Computed values

* CdZnSn2O6 (R3): SevenNet-0 (machine-learned potential) volume 13 Å³ per atom
* potassium tellurate(IV) (P-3): PBEsol volume 20 Å³ per atom; vs expt.: volume 20.11 Å³/atom (diffraction)
* CoPdSi2 (P21): MACE-MPA-0 (machine-learned potential) volume 12 Å³ per atom
* Hf2Ge (I4/mcm), (100) biaxial strain, ε = +1.5%: PBE volume 20 Å³ per atom
* GeZn2O3 (P63mc): PBE volume 14 Å³ per atom
* AsSb3 (Cm), (100) biaxial strain, ε = -1%: rVV10 volume 31 Å³ per atom
* SnGe2Si (Cm), Cm order with 50% unlike pairs: GFN1-xTB (tight binding) volume 25 Å³ per atom
* MgCu3 (Cmmm): PBE volume 14 Å³ per atom
* InAlN2 (P3m1): MACE-MPA-0 (machine-learned potential) volume 13 Å³ per atom
* MgB2I8 (P-3m1): PBEsol+D3 volume 37 Å³ per atom
* Ni3Ag3Sn2 (P4mm): MACE-MPA-0 (machine-learned potential) volume 16 Å³ per atom
* TaVWN3 (Amm2), at 3 GPa: PBEsol volume 10 Å³ per atom